Task: estimate the DFT (r2SCAN) result for Ta3O7F [Cmm2].
Answer: formation energy -3.16 eV per atom

Q: What does DFT (r2SCAN) give for Ge2 N6 Sr5 [C2/c, no. 15]?
A: The formation energy is -0.80 eV per atom.

Task: estimate the DFT (r2SCAN) result for N1 O1 S2 Y3 [C2/m, no. 12].
Answer: formation energy -2.69 eV per atom

Task: estimate the DFT (r2SCAN) result for corundum-type V2O3 [R-3c].
Answer: formation energy -2.65 eV per atom
Experiment gives V2O3 (R-3c) a formation enthalpy of -1226 kJ/mol (karelianite, 298 K).

Q: What does DFT (r2SCAN) give for Gd1 Ru1 Sn1 [P4/nmm, no. 129]?
A: The formation energy is -0.58 eV per atom.

Task: estimate the DFT (r2SCAN) result for Li1 O6 Ta1 Te1 [P-31c, no. 163].
Answer: formation energy -2.10 eV per atom

Q: What does r2SCAN+rVV10 give for Mg2Zr5O12 [P-1]?
A: The formation energy is -3.59 eV per atom.

Task: estimate the DFT (r2SCAN) result for K2UO4 (potassium uranate) [I4/mmm, no. 139].
Answer: formation energy -2.85 eV per atom
In experiments on it, the formation enthalpy is -1921 kJ/mol (298.15 K, National Bureau of Standards evaluation of thermochemical measurements).